Simulation summary

formula & symmetry & case & functional & remark & calculated band gap E$_{g}$ [eV] & lab value \\
\hline
3R-AgInO$_{2}$ & - & under uniaxial strain of -1.2% in the [1$\bar{1}$00] direction & rMS-RPBEl & - & 0.27 & unstrained AgInO2 (3-layer polytype, R-3m): band gap = 2.1 eV (powder, diffuse reflectance) \\
cadmium mercury zinc selenide Cd$_{3}$HgZn$_{2}$Se$_{6}$ & Cm & - & DFT-PBEsol & - & 0.30 & - \\
magnesium cadmium sulfide MgCd$_{5}$S$_{6}$ & R3 & - & HISS+SOC & - & 2.99 & - \\
indium gallium aluminum nitride In$_{3}$GaAl$_{2}$N$_{6}$ & P3m1 & (0001) in-plane biaxial strain of -1.2% & r2SCAN+D3(BJ)-ATM & - & 0.77 & - \\
SrCa3Ge2O8 & Pm & - & r2SCAN+rVV10 & - & 3.31 & - \\
β-cristobalite AlPO$_{4}$ & F$\bar{4}$3m & - & DFT-HSE06 & - & 7.16 & AlPO4 (phase not stated): optical gap = 8.1 eV \\
BaZnAsF & P4/nmm & - & PBEsol+D3(BJ) & - & 0.20 & - \\
MgBi4O8 & P-1 & +2% biaxial strain in the (001) plane, other dimensions held & evGW0@r2SCAN & - & 2.24 & - \\
hafnium titanium oxide HfTiO & P3m1 & - & r2SCAN+rVV10 & - & 0.00 & - \\
Hg4BrCl5I2 & Fmm2 & - & HSE06+D3(BJ) & doubtful: it relaxed to a cell whose proportions differ from the given one's by over 8% & 1.97 & - \\
CuK$_4$RbO$_2$S & P4/mmm & - & evGW0@r2SCAN & - & 3.00 & - \\
Pb$_{3}$CdS$_{2}$Se$_{2}$ & R$\bar{3}$m & - & HISS+SOC & - & 0.69 & - \\
Mg4Se3Te & Cm & - & DFT-HSE06 & - & 2.92 & - \\
Cd2Al2SiGeN6 & P1 & - & M11 & - & 8.50 & - \\
cesium tin lead antimonide Cs$_{4}$Sn$_{3}$PbSb$_{4}$ & P3m1 & (10$\bar{1}$0) plane strained biaxially by -2.4%, remaining dimensions unchanged & evGW@r2SCAN & - & 0.31 & - \\
antifluorite Na$_{2}$Se & - & - & evGW0@r2SCAN & - & 4.02 & - \\